Simulation summary

Task: estimate the hybrid DFT (HSE06) result for Pb$_2$Sr$_3$O$_7$ [I4/mmm].
Answer: ρ 6.992 g/cm3, average nearest-neighbor distance ⟨d$_{NN}$⟩ 2.226 Å, lattice constant a 4.235 Å, c lattice constant 20.91 Å and mean bond length between the Pb site and its 6 nearest neighbours 2.117 Å

Task: estimate the DFT-LDA result for NiPdGe$_2$ [P2$_1$/m].
Answer: density of states within about 0.2 eV of the Fermi energy 0.345 states/eV per atom

Q: What does r2SCAN+rVV10 give for Zr2TiTaS8 [P-3m1]?
A: The atomic volume is 21.0 A^3/atom.

Q: What does rVV10 give for HfSiTe [P4/nmm]?
A: The atomic volume is 23.1 A^3/atom.
Measurements on it find a volume of 21.84 Å³/atom (diffraction).

Q: What does DFT (r2SCAN) give for Cd5Hg2S6Se [R3m]?
A: The atomic volume is 26.1 A^3/atom.

Task: estimate the hybrid DFT (HSE06) result for HgS [P3m1].
Answer: calculated E$_g$ (direct) 0.369 eV
As measured, HgS (P3121) has a band gap of 2.1 eV (red form).

Q: What does GFN1-xTB (tight binding) give for VTi$_3$C$_3$ [Cmcm]?
A: The atomic volume is 10.4 A^3/atom.

Task: estimate the DFT (r2SCAN) result for TiAl$_2$MnO$_6$ [R3] (remark: not the ground state).
Answer: calculated band gap 1.57 eV

Q: What does LDA+SOC give for SnRhU [P$\bar{6}$2m]?
A: The density of states within about 0.2 eV of the Fermi energy is 1.911 states/eV per atom, the maximum spin magnetic moment on a single atom is 1.613 μB and the largest orbital moment magnitude on any atom is 2.447 μB.
Experimentally, it has an ordered moment of 2.1 μB (for U, neutron scattering).

Q: What does DFT (r2SCAN) give for Sn$_3$Ag$_3$Y$_3$SrBa$_2$ [Imm2] (+2% biaxial strain in the (100) plane, other dimensions held)?
A: The average nearest-neighbor distance ⟨d$_{NN}$⟩ is 3.321 Å, the minimum distance from Sr to its nearest neighbors is 3.234 Å and the distance from strontium to the furthest atom in its first coordination sphere is 3.372 Å.

Q: What does DFT (r2SCAN) give for Sc$_2$GeSe$_4$ [P1] (P1 order with 50% unlike pairs)?
A: The calculated band gap is 0.69 eV.

Task: estimate the HSE06+D3(BJ) result for C$_6$Cl$_2$N$_2$S$_4$ [P2$_1$/c] (at 8 GPa).
Answer: calculated band gap 0.69 eV

Q: What does hybrid DFT (HSE06) give for NbRu4Mo5 [P4/mmm]?
A: The density of states within about 0.2 eV of the Fermi energy is 0.630 states/eV per atom.

Task: estimate the DFT (r2SCAN) result for CuAg$_2$Li$_3$ [Amm2] (-1% biaxial strain in the (001) plane).
Answer: atomic volume 15.0 A^3/atom

Task: estimate the hybrid DFT (HSE06) result for Ge$_2$Sn$_3$ZnO$_6$ [P4mm] (at 0.5 GPa).
Answer: calculated E$_g$ (direct) 1.664 eV and hole effective mass m$_h$* harmonically averaged over directions 1.325 m_e

Task: estimate the DFT (r2SCAN) result for CdS [R3m].
Answer: atomic volume 25.5 A^3/atom
When CdS (F-43m) is measured, the volume is 24.81 Å³/atom (diffraction).

Task: estimate the SCAN result for GaSe$_2$ [P1] (+2.4% uniaxial strain along [100]).
Answer: CBM effective mass 0.24 m_e

Q: What does DFT (r2SCAN) give for Kr [P6$_3$/mmc]?
A: The calculated E$_g$ (direct) is 8.057 eV.
In the lab, Kr (Fm-3m) shows a band gap of 11.6 eV (exciton series limit in absorption and reflection).

Task: estimate the r2SCAN+rVV10 result for SnGeSe$_2$ [Pm] (+1.5% uniaxial strain along [010], other dimensions held).
Answer: CBM effective mass 0.34 m_e

Task: estimate the HISS result for CS$_2$ [Pbcn] (at 6 GPa).
Answer: hole effective mass m$_h$* harmonically averaged over directions 0.585 m_e

Q: What does DFT (PBEsol) give for In2TeSe [Ima2]?
A: The lattice constant a is 6.873 Å, the b-axis lattice constant is 8.165 Å, the c lattice constant is 8.161 Å, the ρ is 6.327 g/cm3 and the average nearest-neighbor distance ⟨d$_{NN}$⟩ is 2.877 Å.

Q: What does HSE06@PBE give for Hf$_2$SnBa$_3$O$_9$ [P4/mmm] (at 1.5 GPa)?
A: The calculated band gap is 4.39 eV.

Q: What does RPA@r2SCAN give for Y$_2$SeH$_4$ [R$\bar{3}$m] (remark: doubtful: it includes the strain energy of another functional's geometry)?
A: The ΔE$_f$ is -1.10 eV per atom.

Q: What does hybrid DFT (HSE06) give for stannite Cu2ZnSiTe4 [I-42m] (+3% biaxial strain in the (110) plane, other dimensions held)?
A: The calculated band gap is 0.86 eV.
Experiment gives unstrained Cu2ZnSiTe4 (tetragonal, I-42m) a band gap of 1.47 eV.

Q: What does hybrid DFT (HSE06) give for HgAg$_2$SiS$_4$ [Pmn2$_1$] (-4.5% biaxial strain in the (001) plane, other dimensions held)?
A: The calculated E$_g$ (direct) is 1.873 eV, the median optical transition energy is 6.950 eV, the elastic strain energy is 40.35 meV/atom and the mean in-plane normal stress in the tension-positive convention is -6.739 GPa.

Task: estimate the DFT (PBEsol) result for Zr2HfWN4 [C2/m].
Answer: density of states within about 0.2 eV of the Fermi energy 0.259 states/eV per atom

Task: estimate the hybrid DFT (HSE06) result for IrHf$_2$Si$_2$ [P4/mbm].
Answer: calculated band gap 0.00 eV

Task: estimate the DFT-LDA result for MnAu$_3$NaTe$_4$ [P$\bar{4}$3m] (on the lattice of NaAu3TiTe4) (remark: doubtful).
Answer: density of states within about 0.2 eV of the Fermi energy 0.455 states/eV per atom

Task: estimate the PET-OMAD-S (machine-learned potential) result for In$_7$P$_2$AsSb$_4$ [R3m].
Answer: ΔE$_f$ -0.09 eV per atom

Q: What does PBE0-1/3 give for HgCd$_2$Mg$_2$Te$_5$ [Cm]?
A: The calculated band gap is 2.81 eV.

Task: estimate the DFT (PBEsol) result for Fe8PtNi [P3m1].
Answer: magnetic moment 2.15 μ_B/atom

Task: estimate the SevenNet-l3i5 (machine-learned potential) result for AlInAu$_2$Y [P4/nmm].
Answer: atomic volume 21.5 A^3/atom